DFT results

A neutral Te vacancy defect (VTe) (site 1 of 2) in CdZnSeTe [I212121] (supercell of 32 atoms) was studied in DD-r²SCANH, where its computed maximum bandgap in the neighbourhood of the Fermi energy equals 1.876 eV and its computed occupied-unoccupied gap equals 1.876 eV.

Within PET-OMat-S (machine-learned potential), Sc3PtGa5 [P-62m] is found to have a mean atomic volume of 17.9 Å^3/atom.

Within LDA, the (001) surface of CuPtSb [Cmce] (9.7 Å film) is found to have a work function φ of 4.83 eV.

A (001)-oriented slab of SrNi4P2 (around 9 Å in thickness, indices relative to the ordered structure's axes, outermost Sr exchanged for Ba) was studied in PBEsol, where its work function φ equals 3.20 eV.

Ir21AlCd2 [Immm] was studied in HSE06, where its computed energy gap equals 0.00 eV.

Within r²SCAN+rVV10, Pt substituting for Ni (PtNi) in ilmenite NiTiO3 [R-3] (site fraction 1/8) (remark: not the ground state) is found to have a net spin magnetic moment per cell of 14 μB and a maximum atom-resolved spin moment of 1.664 μB.

A neutral Pd vacancy defect (VPd) in Ca4PdAu2Ag [R-3m] (32-site supercell, all Δμ = 0 relative to the elemental phases) was studied in HSE06 (remark: doubtful: it includes the strain energy of another functional's geometry), where its formation energy equals 1.48 eV.

Measurements on AgNCO (P21/m) find a volume of 14.89 Å³/atom (diffraction). Within HSE06+D3, AgNCO [P21/m] is found to have a mean atomic volume of 16.0 Å^3/atom.

Within HSE06, LaPdHg [P-62m] is found to have an electronic DOS in a window of about ±0.2 eV centered on the Fermi energy of 0.581 states/eV per atom.

A (10-10)-oriented surface of Ti7Ni3 [P63mc] (t_film = 13.5 Å) was studied in BLYP, where its work function φ equals 2.37 eV.

Ti substituting for Co in B20 CoSi [P213] (1 in 16) was studied in SevenNet-0 (machine-learned potential), where its substitution energy equals 0.58 eV.

Tl substituting for In (TlIn) (site 2 of 3) in Hf6In5Sb [Cmmm] (site fraction 1/15) was studied in TASK, where its electronic DOS in a window of about ±0.4 eV centered on the Fermi energy equals 0.461 states/eV per atom.

Within HSE03, MnCo3Fe6Ni6 [I4mm] (remark: doubtful: it includes the strain energy of another functional's geometry) is found to have a Mn2Fe3Ni3–Co2Fe3Ni3 mixing energy (P4mm endmembers as reference) of 27.91 meV atom⁻¹.

A neutral Mn-on-Ge antisite in Mn6Ge2P [P-62m] (27-atom cell) was studied in PBEsol (remark: doubtful: it relaxed to a cell whose proportions differ from the given one's by over 8%), where its electronic DOS in a window of about ±0.4 eV centered on the Fermi energy equals 0.968 states/eV per atom, its near-EF spin polarization equals 27.04 %, its net spin magnetic moment per cell equals 27.01 μB and its maximum atom-resolved spin moment equals 2.665 μB.

Within r²SCAN+D3(BJ)-ATM, a (010)-oriented surface of ScZrZn2 [Cmcm] (t_film = 14.0 Å) is found to have a work function φ of 4.01 eV.

Within r2SCAN, a neutral Rb vacancy defect (VRb) in RbHg2InTe4 [I222] (32-site supercell, all Δμ = 0 relative to the elemental phases) (remark: doubtful: it includes the strain energy of another functional's geometry) is found to have a formation energy of 3.84 eV.

A (110)-oriented surface of Y4AuAl3 [P4/mmm] (t_film = 5.0 Å) was studied in TM, where its work function φ equals 3.19 eV.

Within PET-OMAD-S (machine-learned potential), Si4GeSn3 [P3m1] is found to have a bulk modulus K of 61 GPa.

AgGa4Al3 [C2/m] was studied in r2SCAN, where its electronic DOS in a window of about ±0.2 eV centered on the Fermi energy equals 0.372 states/eV per atom.

Within MS1, BaSrAg2Zn2 [P-3m1] is found to have an electronic DOS in a window of about ±0.2 eV centered on the Fermi energy of 0.610 states/eV per atom.

Zn substituting for Co (ZnCo) in inverse Heusler Mn2CoGe (site fraction 1/8) was studied in PBEsol (remark: doubtful), where its electronic DOS in a window of about ±0.4 eV centered on the Fermi energy equals 0.791 states/eV per atom, its near-EF spin polarization equals 59.61 %, its net spin magnetic moment per cell equals 23 μB and its maximum atom-resolved spin moment equals 2.641 μB.

Na3Ag2AuC6 [C2/m] was studied in PBEsol, where its electron effective mass m* equals 0.31 mₑ.

The (100) surface of InGaTe3 [C2] (19.1 Å film) was studied in HISS+SOC (remark: doubtful: the cell's symmetry or starting geometry may have kept it from a lower structure), where its ionization potential equals 5.64 eV.

Within GAM, CuAg6Pd5Sn4 [Fmm2] is found to have an electronic DOS in a window of about ±0.4 eV centered on the Fermi energy of 0.354 states/eV per atom.